Formula, Space group, Case, expt., Method, Remark, Volume [Å3/atom]
Mg4N2ClI, R-3m, -, -, PET-OMat-S (machine-learned potential), -, 16.1
half-Heusler TiPtGe, F-43m, +2% [111] uniaxial strain, -, DFT-r2SCAN, -, 17.7
SnGeSi, P3m1, -, -, PET-OMat-S (machine-learned potential), -, 26.5
strontium orthostannate, P21/m, -, -, revPBE0, -, 18.5
Al3AsSb2, I-4m2, -, -, DFT-PBEsol, -, 27.1
NbMnAl2 intermetallic, Imm2, -, -, SCAN+rVV10, -, 13.9
Sn3GeS2Se6, P3m1, -1.2% uniaxial strain along [1-100], -, SevenNet-0+D3(BJ) (machine-learned potential), -, 24.0
calcium manganese antimonide (CaMn2Sb2), P21/m, -, -, DFT-HSE06, doubtful, 26.4
CdZn3Se2Te2, Pm, -, -, PET-MAD-S 1.6 (machine-learned potential), -, 27.1
Cs2NbO3F, I4mm, -, -, DFT-r2SCAN, -, 18.5
tricopper arsenide, Pm-3m, -, Cu3As (P-3c1): volume 13.48 Å³/atom (diffraction), SevenNet-l3i5 (machine-learned potential), -, 23.3
ordered Mg0.75Zn0.25O, Pmmm, at 16 GPa, -, DFT-r2SCAN, -, 8.7
magnesium cadmium sulfide (MgCd2S3), P-3m1, -1.5% biaxial strain parallel to (0001), -, DFT-PBEsol, -, 18.7
LuSc4 intermetallic, I4/mmm, -, -, DFT-HSE06, -, 26.5
chalcopyrite ZnSnP2, I-42d, -1.5% uniaxial strain along [110], -, DFT-r2SCAN, -, 22.4
In2Al2AsSb3, Pmm2, -, -, DFT-PBEsol, -, 30.0